Simulation summary

Crystal	Space group	System	Functional	Remark	Result	observed
SrCaAu2In2	P-3m1	-	OFR2	-	near-Fermi-level density of states (DOS, window half-width ≈ 0.2 eV) 0.536 states/eV per atom	-
MoIr2Co	Cmcm	-0.75% biaxial strain parallel to (001)	PBEsol	-	near-Fermi-level density of states (DOS, window half-width ≈ 0.2 eV) 0.850 states/eV per atom; strain energy per atom 3.294 meV per atom; mean in-plane stress σ_∥ (positive = tensile) -5.213 GPa	-
MgCdCl2	C2/m	-	LDA	-	theoretical smallest valence-to-conduction band gap at the same k-point 1.194 eV	-
Mg3HgSe4	Pmm2	same cell size and shape as Cd3HgSe4	SevenNet-l3i5 (machine-learned potential)	-	incompressibility 33 GPa	-
C10H12Br2CuN4O2	P-1	under an applied pressure of 2 GPa	r²SCAN+D3(BJ)	-	V/N 9.5 Å3/atom	C10H12Br2CuN4O2 (P-1) at ambient pressure: volume 10.84 Å³/atom (123 K, diffraction)
Pd5Ni	C2/m	-	EAM (force field)	-	V/N 14.3 Å3/atom	-
CoPt7Si2	I4/mmm	-	LDA	-	near-Fermi-level density of states (DOS, window half-width ≈ 0.2 eV) 0.847 states/eV per atom; spin polarization around the Fermi energy -54.39 %; largest on-site spin moment 2.083 μB	-
SrZrSb	I4/mmm	-	LDA	-	near-Fermi-level density of states (DOS, window half-width ≈ 0.2 eV) 0.851 states/eV per atom	-
La2CoCrO6	R-3	-	PBE+U	-	V/N 11.7 Å3/atom	-
Ag7Ni2	I4/mmm	initial structure: I4/mmm	WC	doubtful: it includes the strain energy of another functional's geometry	E_form 0.14 eV per atom	-
Ti2Cu3	I4/mmm	+1% biaxial strain in the (001) plane, other dimensions held	r2SCAN	-	magnetic moment per atom 0.27 μB per atom	-
MgCrGaO4	Imma	-	MACE-MPA-0 (machine-learned potential)	not the ground state; without LO-TO splitting	ω_max(Γ) 676 1/cm	-